Computed values

formula, symmetry, method, remark, highest phonon wavenumber at q = 0 (without LO–TO splitting) [1/cm], experiment
In3Sn, I4/mmm, PET-OMat-S (machine-learned potential), without LO-TO splitting, 100, -
GaP, -, LDA, without LO-TO splitting, 364, "highest zone-centre phonon = 367 cm⁻¹ (zinc blende, Raman spectroscopy)"
Pb2ZrNbO6, Pmm2, SevenNet-l3i5 (machine-learned potential), without LO-TO splitting, 600, -
Sn2GeSiO6, R3, MACE-MPA-0 (machine-learned potential), without LO-TO splitting, 688, -